Calculated properties

Crystal  Symmetry  Method  Remark  Result  measured
InO$_{4}$Sr$_{2}$  I4/mmm  SevenNet-0 (machine-learned potential)  -  elastic stiffness constant C$_{44}$ 34.86 GPa; Poisson's ratio (Hill) 0.316; polycrystalline longitudinal sound velocity 5.538 km s⁻¹; transverse elastic wave velocity in the polycrystal 2.873 km s⁻¹; θ$_{D}$ from the mean sound velocity 379.5 K  -
CsRb2As  Fm-3m  DFT-PBEsol  -  elastic stiffness constant C$_{44}$ 10.99 GPa; Poisson's ratio (Hill) 0.282; polycrystalline longitudinal sound velocity 2.380 km s⁻¹; transverse elastic wave velocity in the polycrystal 1.312 km s⁻¹; θ$_{D}$ from the mean sound velocity 129.9 K  -
AgAl$_{2}$LiSe$_{4}$  I$\bar{4}$2m  PET-OMAD-S (machine-learned potential)  -  elastic stiffness constant C$_{44}$ 19.03 GPa; Poisson's ratio (Hill) 0.340; polycrystalline longitudinal sound velocity 4.101 km s⁻¹; transverse elastic wave velocity in the polycrystal 2.021 km s⁻¹; θ$_{D}$ from the mean sound velocity 236.6 K  -
HfMoSe3Te  P3m1  rVV10  -  elastic stiffness constant C$_{44}$ 7.94 GPa; Poisson's ratio (Hill) 0.294  -
InNi$_{5}$P  P4/mmm  PET-OMat-S (machine-learned potential)  -  elastic stiffness constant C$_{44}$ 69.26 GPa; Poisson's ratio (Hill) 0.321; polycrystalline longitudinal sound velocity 5.635 km s⁻¹; transverse elastic wave velocity in the polycrystal 2.894 km s⁻¹; θ$_{D}$ from the mean sound velocity 416.3 K  -
AgAl$_{2}$AuO$_{4}$  P$\bar{6}$m2  PET-OMat-S (machine-learned potential)  -  elastic stiffness constant C$_{44}$ 32.37 GPa; Poisson's ratio (Hill) 0.308  -
Hg$_{6}$S$_{2}$Se$_{5}$Zn  R3m  PET-OMAD-S (machine-learned potential)  -  elastic stiffness constant C$_{44}$ 13.03 GPa; Poisson's ratio (Hill) 0.372; polycrystalline longitudinal sound velocity 3.092 km s⁻¹; transverse elastic wave velocity in the polycrystal 1.397 km s⁻¹; θ$_{D}$ from the mean sound velocity 156.7 K  -
Cd$_{2}$Mg$_{2}$Se$_{5}$Zn  I$\bar{4}$m2  PET-MAD-S 1.6 (machine-learned potential)  -  elastic stiffness constant C$_{44}$ 26.13 GPa; Poisson's ratio (Hill) 0.333; polycrystalline longitudinal sound velocity 4.048 km s⁻¹; transverse elastic wave velocity in the polycrystal 2.027 km s⁻¹; θ$_{D}$ from the mean sound velocity 227.0 K  -
LiRuF6  P312  SevenNet-0 (machine-learned potential)  -  elastic stiffness constant C$_{44}$ 4.91 GPa; Poisson's ratio (Hill) 0.339; polycrystalline longitudinal sound velocity 3.142 km s⁻¹; transverse elastic wave velocity in the polycrystal 1.551 km s⁻¹; θ$_{D}$ from the mean sound velocity 220.2 K  -
GePdV  P$\bar{6}$2m  MACE-MPA-0 (machine-learned potential)  not the ground state; doubtful: it relaxed to a cell whose proportions differ from the given one's by over 8%  elastic stiffness constant C$_{44}$ 93.08 GPa; Poisson's ratio (Hill) 0.320; polycrystalline longitudinal sound velocity 5.212 km s⁻¹; transverse elastic wave velocity in the polycrystal 2.682 km s⁻¹; θ$_{D}$ from the mean sound velocity 363.4 K  -
AgCaLaMg  F$\bar{4}$3m  DFT-PBEsol  -  elastic stiffness constant C$_{44}$ 24.60 GPa; Poisson's ratio (Hill) 0.296; polycrystalline longitudinal sound velocity 3.732 km s⁻¹; transverse elastic wave velocity in the polycrystal 2.009 km s⁻¹; θ$_{D}$ from the mean sound velocity 221.8 K  -
AgAu$_{2}$Mg$_{2}$Ti$_{2}$Zn  P$\bar{4}$m2  PET-MAD-S 1.6 (machine-learned potential)  -  elastic stiffness constant C$_{44}$ 55.55 GPa; Poisson's ratio (Hill) 0.354; polycrystalline longitudinal sound velocity 4.037 km s⁻¹; transverse elastic wave velocity in the polycrystal 1.918 km s⁻¹; θ$_{D}$ from the mean sound velocity 250.3 K  -
CoFeNi  I4mm  MACE-MPA-0 (machine-learned potential)  -  elastic stiffness constant C$_{44}$ 106.5 GPa; Poisson's ratio (Hill) 0.317; polycrystalline longitudinal sound velocity 5.620 km s⁻¹; transverse elastic wave velocity in the polycrystal 2.907 km s⁻¹; θ$_{D}$ from the mean sound velocity 431.9 K  CoFeNi (alloy, Fm-3m): Poisson's ratio = 0.34 (isotropic average from single-crystal sound velocities)
AlCuS$_{4}$Sn  I$\bar{4}$  MACE-MPA-0 (machine-learned potential)  -  elastic stiffness constant C$_{44}$ 30.14 GPa; Poisson's ratio (Hill) 0.262; polycrystalline longitudinal sound velocity 4.295 km s⁻¹; transverse elastic wave velocity in the polycrystal 2.438 km s⁻¹; θ$_{D}$ from the mean sound velocity 286.9 K  -
HfLiPbRh  F$\bar{4}$3m  BLYP  -  elastic stiffness constant C$_{44}$ 52.50 GPa; Poisson's ratio (Hill) 0.334; polycrystalline longitudinal sound velocity 3.691 km s⁻¹; transverse elastic wave velocity in the polycrystal 1.841 km s⁻¹; θ$_{D}$ from the mean sound velocity 233.4 K  -
C$_{3}$TaTi$_{4}$V  P3m1  PET-OMat-S (machine-learned potential)  -  elastic stiffness constant C$_{44}$ 18.87 GPa; Poisson's ratio (Hill) 0.356  -